Calculated properties

InPd3Mg3 (No. 166)
functional: MS0
density of states within about 0.2 eV of the Fermi level: 0.359 states/eV per atom

ordered In0.5Ga0.5S0.25Te0.75 (No. 156), +3% (0001) biaxial strain, out-of-plane dimension fixed
functional: rVV10
remark: without LO-TO splitting
highest zone-center phonon: 250 cm-1

Ba2PdH4 (I4/mmm)
functional: SevenNet-0 (machine-learned potential)
volume: 18.9 Å³/atom

BeLiAs (No. 187)
functional: HSE
calculated band gap: 0.00 eV

GeSi4C (No. 8)
functional: r²SCAN
lattice constant a: 6.288 Å
lattice constant b: 3.627 Å
lattice constant c: 9.020 Å
density: 3.180 g/cm³
mean distance to the nearest neighbour: 2.144 Å
mean distance from Ge to its 4 nearest neighbours: 2.314 Å

CuPtMg2 (No. 123)
functional: r2SCAN+SOC
volume: 15.3 Å³/atom

Zn4SSe2Te (I-42m)
functional: WC
remark: doubtful: it includes the strain energy of another functional's geometry
formation energy: -0.63 eV/atom

NaK2P (Fm-3m)
functional: GGA-PBEsol
volume: 29.0 Å³/atom

ordered TaTe1.25Se0.75 (No. 8)
functional: rVV10
volume: 26.3 Å³/atom

CrYF6 (No. 148), -4.5% (0001) biaxial strain, out-of-plane dimension fixed
functional: r²SCAN
largest spin moment on one atom: 2.550 μB
energy relative to the unstrained cell: -3.482 meV/atom
mean in-plane stress, positive in tension: 0.108 GPa

scheelite ZrGeO4, -1.6% (100) biaxial strain
functional: rigid-ion Morse (force field)
volume: 10.3 Å³/atom
measured: unstrained ZrGeO4 (I41/a): volume = 10.41 Å³/atom (diffraction)

ordered Cs0.5Na0.5MgSb (No. 99)
functional: PET-OMat-S (machine-learned potential)
shear modulus (Hill average): 8.74 GPa
Young's modulus (Hill average): 21.86 GPa
elastic constant C11: 42.86 GPa
elastic constant C12: 3.04 GPa
elastic constant C13: 6.39 GPa
elastic constant C33: 20.20 GPa

LiNaTe (No. 131)
functional: GGA-PBEsol
remark: without LO-TO splitting
highest zone-center phonon: 296 cm-1

ordered Si0.5Ge0.5 (No. 187)
functional: GW (G0W0@HSE06)
calculated smallest direct gap: 1.409 eV

Pb2Cr (No. 181)
functional: GGA-PBEsol
formation energy: 0.59 eV/atom

Ti4InMgC2 (P-6m2)
functional: OFR2
remark: doubtful: it includes the strain energy of another functional's geometry
formation energy: -0.68 eV/atom